First-principles data

DFT-PBE predicts that Ga5AlN5Sb (space group P3m1) has an electronic density of states near the Fermi level (within about 0.4 eV) of 0.113 states/eV per atom. SCAN predicts that Zr4S3Se3Te2 (space group Pm) (on the lattice of Mo4S3Se3Te2) has an electronic density of states near the Fermi level (within about 0.4 eV) of 0.643 states/eV per atom. DFT-PBE predicts that Co10B4CTe (space group I422) (-3% biaxial strain in the (001) plane) has an electronic density of states near the Fermi level (within about 0.4 eV) of 0.963 states/eV per atom, a spin polarization near the Fermi level of -17.93 %, a maximum spin magnetic moment on a single atom of 0.295 μ_B and an average in-plane stress (tensile positive) of -12.17 GPa. revPBE predicts that Ta5MoC3N3 (space group P3m1) (+2% uniaxial strain along [11-20]) has an electronic density of states near the Fermi level (within about 0.4 eV) of 0.362 states/eV per atom. rev-vdW-DF2 gives ordered GeS0.6Se1.4 (space group P3m1) (lattice parameters set to Sn5S3Se7 values) an electronic density of states near the Fermi level (within about 0.4 eV) of 0.446 states/eV per atom. rSCAN predicts that ReMoWO9 (space group P3m1) has an electronic density of states near the Fermi level (within about 0.4 eV) of 0.139 states/eV per atom. rev-vdW-DF2 gives ordered WTaSe1.5Te2.5 (space group P3m1) (remark: doubtful) an electronic density of states near the Fermi level (within about 0.4 eV) of 0.438 states/eV per atom. DFT-PBEsol predicts that Ta3SbSe10 (space group Pmm2) has an electronic density of states near the Fermi level (within about 0.4 eV) of 0.480 states/eV per atom. LDA (VWN) predicts that Ti2NbCo9 (space group Cmmm) has an electronic density of states near the Fermi level (within about 0.4 eV) of 1.354 states/eV per atom. DFT-PBEsol predicts that HfWO4 (space group Pc) ([001], [010] shear strain component = +6.75%) (remark: doubtful: the average over energy may be far from the value at the Fermi level itself, and can even change the other way) has an electronic density of states near the Fermi level (within about 0.4 eV) of 0.342 states/eV per atom. DFT (LDA) gives ordered Ge0.75Si1.25C (space group Pm) (+1.6% biaxial (100) strain at constant perpendicular cell length) an electronic density of states near the Fermi level (within about 0.4 eV) of 0.172 states/eV per atom. DFT-PBEsol gives Hf5Zr2C7 (space group C2/m) (-3% biaxial (100) strain at constant perpendicular cell length) an electronic density of states near the Fermi level (within about 0.4 eV) of 0.145 states/eV per atom, an E_strained − E_unstrained of 45.97 meV/atom and an average in-plane stress (tensile positive) of -21.11 GPa. DFT-PBE gives Mg10Al3In (space group Cm) an electronic density of states near the Fermi level (within about 0.4 eV) of 0.380 states/eV per atom. PW91 predicts that ordered Hf0.25Zr0.75Se2 (space group Pmmm) (remark: doubtful) has an electronic density of states near the Fermi level (within about 0.4 eV) of 0.395 states/eV per atom. rev-vdW-DF2 gives Ti2NbN3 (space group C2/m) an electronic density of states near the Fermi level (within about 0.4 eV) of 0.415 states/eV per atom. DFT-r2SCAN gives Ge2Si5C5 (space group Cm) (at 16 GPa) (remark: doubtful: the cells may differ in a second way, such as a distortion that only some of them made, so their differences needn't come from the stated change) an electronic density of states near the Fermi level (within about 0.4 eV) of 0.235 states/eV per atom. WC predicts that W2MoCrC4 (space group Pmm2) (Pmm2 ordering, 67% unlike pairs) has an electronic density of states near the Fermi level (within about 0.4 eV) of 0.239 states/eV per atom and an E − E(Pmm2 order, 44% unlike pairs) of -8.124 meV/atom. SCAN gives YMn6Sn6 (space group P6/mmm) (uniaxial strain ∥ [0001]: +1.2%) an electronic density of states near the Fermi level (within about 0.4 eV) of 0.712 states/eV per atom, a spin polarization near the Fermi level of -39.29 % and a maximum spin magnetic moment on a single atom of 3.273 μ_B. When unstrained YMn6Sn6 (P6/mmm) is measured, the ordered moment is 1.95 μB (single crystal, for Mn, 1.5 K, single-crystal neutron diffraction). DFT-PBEsol predicts that TaBi2VO10 (space group Amm2) (remark: doubtful) has an electronic density of states near the Fermi level (within about 0.4 eV) of 0.134 states/eV per atom. DFT-PBEsol predicts that GdB12 (space group Fm-3m) has an electronic density of states near the Fermi level (within about 0.4 eV) of 0.087 states/eV per atom, a spin polarization near the Fermi level of -18.04 % and a maximum spin magnetic moment on a single atom of 6.716 μ_B. DFT-PBE predicts that FeSe (space group R-3m) (on the lattice of MnSe) has an electronic density of states near the Fermi level (within about 0.4 eV) of 1.282 states/eV per atom and a maximum spin magnetic moment on a single atom of 3.167 μ_B. DFT-PBE predicts that Ga4Al2N3P3 (space group Cm) (-3% (100) biaxial strain) has an electronic density of states near the Fermi level (within about 0.4 eV) of 0.030 states/eV per atom. DFT-PBEsol gives Zr3Al3C5 (space group P63/mmc) (-2.4% biaxial strain in the (11-20) plane) an electronic density of states near the Fermi level (within about 0.4 eV) of 0.096 states/eV per atom, an E_strained − E_unstrained of 20.06 meV/atom and an average in-plane stress (tensile positive) of -11.41 GPa. LAK predicts that MnFe2PdNi8 (space group P4mm) (uniaxial strain ∥ [001]: +1.5%) has an electronic density of states near the Fermi level (within about 0.4 eV) of 0.450 states/eV per atom, a spin polarization near the Fermi level of -43.23 % and a maximum spin magnetic moment on a single atom of 3.744 μ_B. DFT-PBE predicts that hexagonal Mg2Ni (space group P6222) (-1.2% biaxial strain in the (11-20) plane) has an electronic density of states near the Fermi level (within about 0.4 eV) of 0.493 states/eV per atom, an E_strained − E_unstrained of 2.099 meV/atom and an average in-plane stress (tensile positive) of -1.615 GPa. DFT-PBE gives Cu3TaAs2I2 (space group Imm2) an electronic density of states near the Fermi level (within about 0.4 eV) of 0.457 states/eV per atom. DFT (LDA) predicts that MnNi (space group Amm2) has an electronic density of states near the Fermi level (within about 0.4 eV) of 1.434 states/eV per atom and a maximum spin magnetic moment on a single atom of 0.006 μ_B. DFT-PBEsol predicts that GaAl11 (space group Amm2) has an electronic density of states near the Fermi level (within about 0.4 eV) of 0.387 states/eV per atom. DFT-r2SCAN gives In2Ga3AuBi6 (space group P3m1) an electronic density of states near the Fermi level (within about 0.4 eV) of 0.284 states/eV per atom. DFT-PBE gives MgCd2Mn3Te6 (space group P4/mmm) (pressure: 1 GPa) an electronic density of states near the Fermi level (within about 0.4 eV) of 0.371 states/eV per atom, a spin polarization near the Fermi level of -4.22 % and a maximum spin magnetic moment on a single atom of 4.309 μ_B. WC gives SrLaCuO4 (space group Cmmm) (remark: doubtful: the average over energy may be far from the value at the Fermi level itself, and can even change the other way) an electronic density of states near the Fermi level (within about 0.4 eV) of 0.265 states/eV per atom. PBE+D3(BJ) gives W2MoReS8 (space group P3m1) an electronic density of states near the Fermi level (within about 0.4 eV) of 0.249 states/eV per atom.